formula & space group & case & expt. & theory & bulk modulus B [GPa] \\
\hline
MnFeIr$_{4}$Co$_{2}$ & Pmmm, No. 47 & 1:1 superlattice & - & GGA-PBEsol & 299 \\
TiMgGa & P6$_{3}$/mmc, No. 194 & - & - & r²SCAN & 92 \\
VRuCoPt & Pmmm, No. 47 & - & - & MACE-MPA-0 (machine-learned potential) & 251 \\
Y$_{2}$MoO$_{2}$ & I4/mmm, No. 139 & - & - & r²SCAN & 82 \\
HfNbMn$_{2}$ & P4/mmm, No. 123 & - & - & PET-OMat-S (machine-learned potential) & 170 \\
Ta4W2TiAl & P4/mmm & 1 + 1 superlattice & - & PET-OMat-S (machine-learned potential) & 184 \\
ScInNb2O8 & P21 & 2 + 2 superlattice & - & SevenNet-0 (machine-learned potential) & 149 \\
ordered Mo$_{0.5}$W$_{0.5}$Al$_{5}$ & P321, No. 150 & 2:2 superlattice & - & GGA-PBEsol & 130 \\
ordered Ir$_{2}$Si$_{0.5}$Ge$_{0.5}$ & P2$_{1}$/c, No. 14 & 2:2 superlattice & - & PET-OMat-S (machine-learned potential) & 255 \\
AlB2-type MgB$_{2}$ & - & - & bulk modulus 143.9 GPa (ceramic, resonant ultrasound spectroscopy) & GGA-PBEsol & 153 \\
TaNbV$_{2}$Cr$_{2}$ & P$\bar{4}$m2, No. 115 & 2:2 superlattice & - & SevenNet-l3i5 (machine-learned potential) & 214 \\
CoRuCuAl$_{2}$ & P4mm, No. 99 & 1:1 superlattice & - & PET-OMat-S (machine-learned potential) & 168 \\